Computed values

SnGe2O6 in C2, Bi substituting for Sn, 1 in 4; r2SCAN; a: 9.289 Å; lattice parameter b: 4.926 Å; lattice constant c: 5.863 Å; mean dopant-site bond length (CN = 4): 2.109 Å; change in cell volume per atom: 1.329 %
cubic VNiSi in F-43m, neutral point defect Ni_i, 24-atom cell; PBEsol; net μ_spin per cell: 6.166 μ_B; maximum atom-resolved spin moment: 0.747 μ_B
tetragonal Ir2Pd in I4/mmm, point defect In_Ir, 1 in 18; PW91 (remark: doubtful: it includes the strain energy of another functional's geometry); substitution energy E_sub: -0.1 eV
monoclinic ordered Ga0.2Al0.8As in Cm; optB88-vdW (remark: doubtful: it includes the strain energy of another functional's geometry); heat of formation: -0.6 eV per atom
delta-GaSe in P63mc, sheet, 3 layers; r2SCAN+D3(BJ); theoretical E_g (direct): 1.712 eV; vs observed: GaSe (P63mc): band gap 3.5 eV (film, 1 layer, 77 K, scanning tunnelling spectroscopy)
TaNb3N4 in Imm2, (100) surface, 7.4 Å film; r2SCAN; density of states within about 0.2 eV of the Fermi energy: 0.349 states/eV per atom
tetragonal La2NiS4 in I4/mmm; MACE-MPA-0 (machine-learned potential); elastic constant C44: 20.65 GPa
monoclinic ordered In0.5Ga0.5P in Cm, point defect Hf_In (site 1 of 2), 16.7% Hf; PW91 (remark: doubtful); net μ_spin per cell: 0.447 μ_B; maximum atom-resolved spin moment: 0.164 μ_B